First-principles data

DD-PBE0+SOC predicts that RbCsZn2P2 [No. 164] has a calculated band gap of 1.39 eV.
HISS+SOC gives Sr2CaIn3Bi6 [No. 12] ([001], [010] shear strain component = +4.5%) a density of states within about 0.4 eV of the Fermi level of 0.414 states/eV per atom, an energy relative to the unstrained cell of 1.784 meV/atom and a shear stress of 0.439 GPa.
r2SCAN+D3(BJ) predicts that C2HgN2 [No. 122] (external pressure of 1.5 GPa) (remark: without LO-TO splitting) has a highest zone-center phonon of 2274 cm⁻¹. As measured, C2HgN2 (I-42d) at ambient pressure has a highest zone-centre phonon of 2194 cm⁻¹ (infrared spectroscopy).
DFT (PBEsol) gives K3InCl6 [No. 148] a shear modulus (Hill average) of 6.16 GPa, a Young's modulus (Hill average) of 16.46 GPa, an elastic constant C11 of 30.00 GPa, an elastic constant C12 of 15.76 GPa, an elastic constant C13 of 10.75 GPa and an elastic constant C33 of 20.81 GPa.
DFT-LDA gives D03 Mn3Ga [No. 225] (remark: not the ground state; doubtful) a formation energy of -0.02 eV per atom.
DFT (PBEsol) predicts that Cu2Al3 [No. 139] has a lowest optical phonon at the zone centre (negative if imaginary) of 74.88 cm⁻¹.
DFT-LDA predicts that Y3BiS4Se2 [No. 6] (remark: doubtful: it includes the strain energy of another functional's geometry) has an energy of mixing from Bi2S2Se and Y2S2Se in the R-3m structure of 5.533 meV/atom.
vdW-DF2 predicts that Mg4ZnS5 [R3m] has a calculated smallest direct gap of 2.412 eV.
GFN1-xTB (tight binding) predicts that GeSi8C [No. 160] ((10-10) biaxial strain, ε = +0.5%) (remark: doubtful: so small a gap may close between the k-points) has a calculated band gap of 0.07 eV.
GFN1-xTB (tight binding) predicts that PtS [No. 131] ((100) biaxial strain, ε = -4.5%) has an energy relative to the unstrained cell of 41.19 meV/atom and a mean in-plane stress, positive in tension of -8.153 GPa.
DFT-LDA predicts that LaPt4Zn2 [No. 139] has a formation energy of -0.63 eV per atom.
DFT-LDA predicts that Ca2RuPt3 [No. 166] (remark: doubtful: it includes the strain energy of another functional's geometry) has a formation energy of -0.71 eV per atom.